Compound, Symmetry, Case, Functional, Compression modulus [GPa], expt.
ordered In₀.₅Al₀.₅As₀.₅Sb₀.₅, Pmm2, -, PBE+D4, 54, -
WNbCo6, P4/mmm, -, PET-OMat-S (machine-learned potential), 224, -
Ti, P6/mmm, -, PET-OMat-S (machine-learned potential), 106, bulk modulus = 138 GPa (ω)
Al₆P₅As, Cm, -, MACE-MPA-0 (machine-learned potential), 77, -
GaBAsSb, R3m, -, SevenNet-l3i5 (machine-learned potential), 68, -
HfNbN2, P4/mmm, -, LDA, 328, -
HfSSe, P3m1, -, PBE+D3(BJ), 38, -
Ge₃S₅Se, P3m1, -, PBE+D3(BJ), 40, -
Li-Au-Ga compound LiAuGa₂, Fm3̄m, -, PBEsol, 82, -
face-centered cubic Au, -, -, WC, 173, bulk modulus = 167 GPa
W-Co-Cu compound W₆CoCu, Pm3̄, -, EAM (force field), 261, -
BiSbSe₃, P2₁/m, -, PBE+D3(BJ), 37, -
LaCd, Pm-3m, on the lattice of LaZn, SevenNet-0 (machine-learned potential), 72, -
TiTa₂Nb₃N₆ (titanium tantalum niobium nitride), Cm, -, PET-MAD-S 1.6 (machine-learned potential), 263, -
HfZr6TiN8, P2/m, -, SevenNet-l3i5 (machine-learned potential), 243, -
Ge₃C, P3̄m1, -, GFN1-xTB (tight binding), 99, -
zinc-blende GaSb, F-43m, -, optB88-vdW, 45, bulk modulus = 56.3 GPa (zincblende)
Ba₂SrTi₃O₉ (barium strontium titanium oxide), P3̄m1, -, rigid-ion Morse (force field), 164, -
ZrWVC₃ (zirconium tungsten vanadium carbide), P3m1, -, PET-OMAD-S (machine-learned potential), 285, -
Sc2CaZrO6, R3, -, SevenNet-l3i5 (machine-learned potential), 148, -
PbS (lead sulfide), Fm3̄m, lattice fixed to that of PbSe, LDA, 42, "unstrained PbS (galena, Fm-3m): bulk modulus = 58.6 GPa (298 K, adiabatic, from single-crystal constants)"
InGa₂Sb₃ (indium gallium antimonide), Cm, "Cm ordering, 44% unlike pairs", SevenNet-0 (machine-learned potential), 38, -
SnSe, Fm-3m, on the lattice of GeSe, PBEsol, 123, "unstrained SnSe (alpha-SnSe, GeS type, orthorhombic Pnma): bulk modulus = 31.1 GPa (synchrotron powder XRD in DAC)"
Zr-Co compound ZrCo₂, Fd3̄m, -, r²SCAN, 203, bulk modulus = 153 GPa